Computed values

| Compound | Space group | Case | Method | Remark | Highest Γ-point phonon frequency [cm-1] | experiment |
|---|---|---|---|---|---|---|
| CdZn2Se2Te | P3m1, #156 | - | GGA-PBEsol | without LO-TO splitting | 225 | - |
| BAsO4 | I-4, #82 | in the unit cell of BPO4 | GGA-PBEsol | without LO-TO splitting | 949 | - |
| ordered Ga0.5Al0.5Sb | P-4m2, #115 | - | GGA-PBEsol | without LO-TO splitting | 325 | - |
| CaC2 | I4/mmm, #139 | (100)-plane biaxial strain: +2.4% | PET-OMAD-S (machine-learned potential) | without LO-TO splitting | 1835 | unstrained CaC2 (I4/mmm): highest zone-centre phonon = 1860 cm⁻¹ (powder) |
| NaLi2As | Fm-3m, #225 | - | GGA-PBEsol | without LO-TO splitting | 328 | - |
| MgHg2Te3 | I-4m2 | - | GGA-PBE | without LO-TO splitting | 245 | - |
| InAlP2 | P3m1 | - | GGA-PBEsol | without LO-TO splitting | 411 | - |
| half-Heusler LiZnAs | F-43m, #216 | - | GGA-PBEsol | without LO-TO splitting | 339 | - |
| rock-salt CaSe | Fm-3m | - | GGA-PBE | without LO-TO splitting | 172 | highest zone-centre phonon = 168 cm⁻¹ (single crystal, infrared reflection) |
| gray tin (Sn) | - | (001)-plane biaxial strain: +1.5% | GGA-PBEsol | without LO-TO splitting | 179 | Sn (alpha-Sn, diamond structure, Fd-3m): highest zone-centre phonon = 197 cm⁻¹ (film, Raman spectroscopy) |
| InAl2P2As | I-4m2, #119 | (001)-plane biaxial strain: +1.5% | GGA-PBEsol | without LO-TO splitting | 406 | - |
| LiBaAs | P-6m2, #187 | 1 GPa | GGA-PBEsol | without LO-TO splitting | 377 | - |